DFT (r2SCAN) gives La2O3 (lanthanum oxide) [R32] a volume of 18 Å³/atom. Experiment gives La2O3 (Ia-3) a volume of 18.62 Å³/atom (diffraction).
r²SCAN+rVV10 predicts that GaRuMn3Sb5 [P3m1] has a volume of 22 Å³/atom.
DFT (r2SCAN) gives D019 GaMn3 a volume of 15 Å³/atom.
r²SCAN+rVV10 gives GaGeSb [Imm2] a volume of 26 Å³/atom.
r²SCAN+rVV10 gives NiV3Sb5 [Fmmm] a volume of 20 Å³/atom.
DFT (r2SCAN) gives InWCa3As5 [P63mc] a volume of 29 Å³/atom.
r²SCAN+rVV10 gives Bi2WTe5 [R-3m] a volume of 32 Å³/atom.
DFT (r2SCAN) gives HfGaAuO3 [P21/c] a volume of 13 Å³/atom.
DFT (r2SCAN) predicts that Co4GaGe3 [R3] has a volume of 12 Å³/atom.
r²SCAN+U predicts that V2AlO4 [P212121] has a volume of 11 Å³/atom. Experiment gives V2AlO4 (Fd-3m) a volume of 9.82 Å³/atom (diffraction).
DFT (r2SCAN) predicts that ScPmSiO5 [C2/c] has a volume of 13 Å³/atom.
DFT (r2SCAN) gives LiBe4H21B4 [P-4] a volume of 11 Å³/atom.
DFT (r2SCAN) predicts that Sn5Si [Imm2] has a volume of 32 Å³/atom.
DFT (r2SCAN) predicts that Th3N4 (thorium(IV) nitride) [I-43d] has a volume of 16 Å³/atom. As measured, Th3N4 (R-3m) has a volume of 16.94 Å³/atom (diffraction).
r²SCAN+rVV10 gives Cu2MgSnS4 [Pmn21] a volume of 20 Å³/atom.
r²SCAN+U gives BaVO(H2PO4)(PO4)·H2O [P21/c] a volume of 11 Å³/atom.